DFT results

DyAu2Al2 intermetallic (P4/nmm) by r2SCAN => bulk modulus 114 GPa
antiperovskite Mn3NiN (Pm-3m) by r2SCAN => bulk modulus 137 GPa
BaMgAgSn2 intermetallic (I-4m2) by r2SCAN => bulk modulus 47 GPa
Gd3(BO3)2F3 (C2/c) by r2SCAN => bulk modulus 137 GPa
CaMgAl intermetallic (Amm2) by r2SCAN => bulk modulus 43 GPa
gadolinium zirconate (Fd-3m) by r2SCAN => bulk modulus 177 GPa [experimental value: bulk modulus = 174 GPa (ultrasonic pulse-echo)]
alpha-copper pyrovanadate by r2SCAN => bulk modulus 81 GPa [experimental value: Cu2V2O7 (phase not stated): bulk modulus = 64 GPa]
Na2NiVF7 (sodium nickel vanadium fluoride) (Imma) by r²SCAN+U => bulk modulus 65 GPa